Rb2ZnI3Cl in Immm, orthorhombic by DFT-LDA -> frequency of the lowest Γ-point optical mode (negative values denote imaginary frequencies) 29.40 cm^-1
Ta3Pd in Pm-3n by r²SCAN-L -> V/N 17 Å3/atom
BaMg2Sb2 in I4/mmm, tetragonal by DFT-LDA -> theoretical Eg 0.4 eV
CaPdNiP2 in I-4m2, tetragonal, uniaxial strain ∥ [001]: +1.2% by GGA-PBEsol -> V/N 15 Å3/atom
AuIrTe2 in R-3m by GGA-PBEsol -> GH 23.85 GPa, polycrystalline Young's modulus (Hill) 65.67 GPa, single-crystal elastic constant C11 119.2 GPa, single-crystal elastic constant C12 48.88 GPa, single-crystal elastic constant C13 68.22 GPa
Zr2Si2TeSe in P4mm, +2% biaxial strain in the (110) plane by LAK -> electronic density of states near the Fermi level (within about 0.2 eV) 0.153 states/eV per atom
Al4N3P in P-43m, cubic by GGA-PBEsol -> GH 82.58 GPa, polycrystalline Young's modulus (Hill) 210.5 GPa, single-crystal elastic constant C11 224.5 GPa, single-crystal elastic constant C12 121.2 GPa, single-crystal elastic constant C44 113.1 GPa, Poisson's ratio (Voigt–Reuss–Hill average) 0.275
TiPtAg in P4/nmm by MACE-MPA-0 (machine-learned potential) -> formation energy from the elements -0.5 eV atom⁻¹
wurtzite cadmium selenide, -0.8% isotropic strain within the (11-20) plane by PET-OMAD-S (machine-learned potential) -> V/N 28 Å3/atom [observed: unstrained CdSe (P63mc): volume 28.05 Å³/atom (diffraction)]
KGaO2 in I-42d by PET-OMAD-S (machine-learned potential) -> compression modulus 64 GPa
MgSc2HfN4 in P2/m, monoclinic, uniaxial strain ∥ [100]: +3% by HISS+SOC -> theoretical minimum direct energy gap 1.170 eV, energy relative to the unstrained structure 12.72 meV/atom, stress along the uniaxial loading direction (positive for tension) 11.93 GPa
chromium(II) sulfide in P6_3/mmc, hexagonal by GGA-PBEsol (remark: not the ground state) -> magnetic moment 1.2 Bohr magnetons per atom
CaAg2SiTe4 in I-42m, tetragonal by r2SCAN meta-GGA -> electron band mass 0.23 m0
Ca2BiTaO6 in R-3, rhombohedral by SevenNet-0 (machine-learned potential) -> frequency of the lowest Γ-point optical mode (negative values denote imaginary frequencies) 83.26 cm^-1
La3As2O in Immm, orthorhombic by GGA-PBEsol -> Debye temperature from elastic constants 286.1 K
YHfNi4Ga2 in P-6m2, hexagonal by AM05 -> formation energy from the elements -0.6 eV atom⁻¹